Computed values

crystal; space group; theory; remark; net magnetic moment μ [μB/atom]; measured
trigonal ZrHf2O6; P-3m1, No. 164; DFT-r2SCAN; -; 0.00; -
trigonal Al2Mg2Si2O9; P-3c1, No. 165; DFT-r2SCAN; -; 0.00; -
BaCa(CO3)2; R3; DFT-HSE06; -; 0.00; -
orthorhombic NaRbTe; Pbca, No. 61; DFT-r2SCAN; -; 0.00; -
cubic AgTlCs2Cl6; Fm-3m, No. 225; r2SCAN+rVV10; -; 0.00; -
orthorhombic AlYCa2O5; Ima2, No. 46; DFT-r2SCAN; -; 0.00; -
cubic IrNi4Te4; Fm-3m, No. 225; DFT-PBEsol; -; 0.00; -
cubic beryllium fluoride; I-43m, No. 217; DFT-PBE; -; 0.00; -
tetragonal ScSmGe; I4/mmm, No. 139; DFT-PBE; 4f moments left out; 0.25; saturation moment per atom = 0.06667 μB (approximate)
tetragonal Cu3MnGe2; P4mm, No. 99; r2SCAN+rVV10; -; 0.59; -
orthorhombic potassium ozonide; Imm2, No. 44; DFT-HSE06; -; 0.00; -
orthorhombic W2La3N7; Fmm2, No. 42; r2SCANh; -; 0.00; -
GdOs3B; P63/mmc; DFT-r2SCAN; -; 1.31; -
rhombohedral Nd2O6; R-3c, No. 167; DFT-r2SCAN; 4f moments left out; 0.00; -
monoclinic TaAgFr2Se4; C2, No. 5; r2SCAN+rVV10; -; 0.00; -
monoclinic Ba2LiB5O10; P2_1/m, No. 11; DFT-r2SCAN; -; 0.00; -
Na4FeO2F3; P3m1; r2SCAN+U; -; 0.00; -
NbVI6; P2/m; r2SCAN+rVV10; -; 0.00; -
trigonal BaMnS2O8; P321, No. 150; DFT-r2SCAN; -; 0.00; -
orthorhombic Cr2Co3Li3O8; F222, No. 22; r2SCAN+U; -; 0.00; -
triclinic Fe2NiLiF7; P-1, No. 2; r2SCAN+U; -; 0.55; -
rhombohedral barium nitride; R-3c, No. 167; DFT-r2SCAN; -; 0.00; -
monoclinic Cr(OH)2F·H2O; P2_1, No. 4; r2SCAN+U+rVV10; -; 0.00; -
SbAsTe3; R3c; r2SCAN+rVV10; -; 0.00; -